DFT results

HSE06@PBE predicts that a (10-10) slab of 2H-AlN (film thickness 10.8 Å) has a CBM depth below vacuum of 2.7 eV. Experiment gives AlN (wurtzite, P63mc) an electron affinity of 1.9 eV (298 K). DFT (r2SCAN) predicts that a (11-20) slab of CoNiPd in P3m1 (film thickness 5.2 Å) has a calculated bandgap energy of 0.0 eV. DFT (r2SCAN) gives the Cu_Mg defect in spinel MgO4Rh2 (1 of 8 replaced) a highest spin moment of any atom of 0.288 μB. DFT (PBEsol) predicts that a (001) slab of rutile HfO2 (film thickness 8.0 Å) has an ionization potential of 5.2 eV. RPBE+D3 predicts that a sheet of BiSb3Se2Te4 in Cm (3 layers) (remark: doubtful) has an ionization potential of 4.4 eV. DFT (PBEsol) predicts that the neutral V_Lu defect in LuNbO4 in P2/c (24-atom supercell, referenced to the pure elements) has an E_f of 14.3 eV. DFT (PBE) predicts that an ultrathin sheet of Hf2O6Sn has an ionization potential of 8.2 eV. DFT-LDA predicts that a sheet of Mo3SSe4Te in Cm (1 layer) (remark: doubtful: it includes the strain energy of another functional's geometry) has an E_form of -0.7 eV/atom. DFT (PBEsol) predicts that MnO4V in Cmmm has a lattice parameter along the a axis of 6.284 angstrom, a unit cell dimension b of 6.350 angstrom and a unit-cell parameter c of 2.803 angstrom. DFT (PBE) gives L12 Cu3Pt an electronic DOS in a window of about ±0.4 eV centered on the Fermi energy of 0.412 states/eV per atom. HSE06@PBE predicts that a (110) slab of ClFLi2 in P4/mmm (film thickness 11.9 Å) (remark: doubtful: the cells may differ in a second way, such as a distortion that only some of them made, so their differences needn't come from the stated change) has a CBM depth below vacuum of 1.0 eV. DFT-LDA predicts that Ga substituting for Ge (next to 3 Ge and 1 Sn) in SnGeSi in P3m1 (1 in 8) (remark: doubtful: it includes the strain energy of another functional's geometry) has a ΔE_sub of 0.0 eV. SevenNet-0 (machine-learned potential) gives a (0001) slab of ReRu3 in P63/mmc (film thickness 8.6 Å) a surface formation energy of 2.6 J/m². DFT (PBEsol) gives CsCl-type AgMg (remark: doubtful: the average over energy may be far from the value at the Fermi level itself, and can even change the other way) an electronic DOS in a window of about ±0.4 eV centered on the Fermi energy of 0.293 states/eV per atom. PBE+D3(BJ) predicts that SSb4Se5 in Pmn21 has an E_form of -0.3 eV/atom. hybrid DFT (HSE06) gives BiSb3Se3Te3 in Cm a calculated E_gap (HOMO-LUMO) of 0.153 eV. DFT (PBE) gives the (110) surface of Li2O in Fm-3m (13.1 Å film) a surface formation energy of 0.9 J/m². BLYP gives a (11-20) slab of NaNbO3 in R3c (film thickness 8.2 Å) a calculated bandgap energy of 2.9 eV. In experiments on bulk NaNbO3 (Pbcm), the band gap is 3.26 eV. SCAN gives the As_S defect (site 3 of 7) in Mo4S7Se in P3m1 (14.3% As doping) a calculated maximum bandgap in the neighbourhood of the Fermi energy of 0.410 eV and a calculated E_gap (HOMO-LUMO) of 0.000 eV. MACE-MPA-0+D3(BJ) (machine-learned potential) gives a sheet of Sn3ZnO4 in Pmm2 (2 layers) a cleaving energy of 0.5 J/m². vdW-DF-C09 gives a (10-10) slab of L1₁-ordered CuPt (film thickness 4.7 Å) an electron work function of 5.4 eV. DFT-LDA gives the (110) surface of FePt2Ni in P4/mmm (3.8 Å film) (remark: doubtful: it includes the strain energy of another functional's geometry) a surface formation energy of 2.9 J/m². DFT (PBEsol) gives zinc-blende GaAs in F-43m a V/N of 23 Å^3/atom. In experiments on it, the volume is 22.59 Å³/atom (diffraction). MACE-MPA-0 (machine-learned potential) gives the neutral V_Sn defect in C5Si4Sn in I-4m2 (50-atom supercell, referenced to the pure elements) an E_f of 2.4 eV.